First-principles data

Ba$_{2}$Ac$_{4}$CoIn$_{2}$ in Immm by r2SCAN (remark: the magnetic order is undecided) → maximum atomic magnetic moment μ$_{max}$ 1.47 μ_B, magnetization 0.00 T, unsigned degree of spin polarisation at E$_{F}$ 0.0 %, energy by which FM order is favored over the best competing order -1 meV per magnetic atom
Ca$_{2}$RuO$_{4}$ in P2$_{1}$/c by r2SCAN (remark: the magnetic order is undecided) → maximum atomic magnetic moment μ$_{max}$ 1.12 μ_B, magnetization 0.27 T, unsigned degree of spin polarisation at E$_{F}$ 100 %, energy by which FM order is favored over the best competing order 1 meV per magnetic atom [experiment: Ca2RuO4 (S-Pbca (insulating)): ordered moment 1.3 μB (for Ru, neutron powder diffraction)]
RbMnBr$_{3}$ in P6$_{3}$/mmc by r²SCAN+U+rVV10 → maximum atomic magnetic moment μ$_{max}$ 4.53 μ_B, magnetization 0.00 T, energy by which FM order is favored over the best competing order -27 meV per magnetic atom [experiment: ordered moment 3.6 μB (CsNiCl3 type, for Mn, extrapolated to 0 K, neutron diffraction)]
Li4OsO5 in P-1 by r2SCAN → maximum atomic magnetic moment μ$_{max}$ 0.75 μ_B, magnetization 0.00 T, energy by which FM order is favored over the best competing order -40.5 meV per magnetic atom
GdPd$_{2}$Si in Pnma by PBE → maximum atomic magnetic moment μ$_{max}$ 6.96 μ_B, magnetization 1.14 T, unsigned degree of spin polarisation at E$_{F}$ 9 %, energy by which FM order is favored over the best competing order 0.0 meV per magnetic atom
rock-salt CrN in Fm-3m by r2SCAN → maximum atomic magnetic moment μ$_{max}$ 2.33 μ_B, magnetization 0.00 T, energy by which FM order is favored over the best competing order -249.2 meV per magnetic atom [experiment: ordered moment 2.4 μB (for Cr, in the orthorhombic phase below the Néel point, by neutron diffraction)]
SrEuNI in C2/m by r2SCAN → maximum atomic magnetic moment μ$_{max}$ 6.68 μ_B, magnetization 0.78 T, unsigned degree of spin polarisation at E$_{F}$ 100 %, energy by which FM order is favored over the best competing order 2 meV per magnetic atom
Mg$_{8}$Mn$_{2}$Si$_{5}$ in I4/m by r²SCAN+rVV10 → maximum atomic magnetic moment μ$_{max}$ 4.00 μ_B, magnetization 0.00 T, energy by which FM order is favored over the best competing order -198 meV per magnetic atom
Sc$_{2}$VH$_{6}$ in Immm by r2SCAN → maximum atomic magnetic moment μ$_{max}$ 1.27 μ_B, magnetization 0.00 T, unsigned degree of spin polarisation at E$_{F}$ 0.0 %, energy by which FM order is favored over the best competing order -78 meV per magnetic atom
Fe$_{3}$Zn in Pm-3m by r2SCAN → maximum atomic magnetic moment μ$_{max}$ 2.74 μ_B, magnetization 1.88 T, unsigned degree of spin polarisation at E$_{F}$ 75 %, energy by which FM order is favored over the best competing order 134.6 meV per magnetic atom
CaZr$_{2}$N$_{2}$ in P-3m1 by r2SCAN → maximum atomic magnetic moment μ$_{max}$ 0.11 μ_B, magnetization 0.11 T, unsigned degree of spin polarisation at E$_{F}$ 3 %, energy by which FM order is favored over the best competing order 17.5 meV per magnetic atom
NaCo2CrS4 in R-3m by r2SCAN → maximum atomic magnetic moment μ$_{max}$ 2.74 μ_B, magnetization 0.00 T, energy by which FM order is favored over the best competing order -82 meV per magnetic atom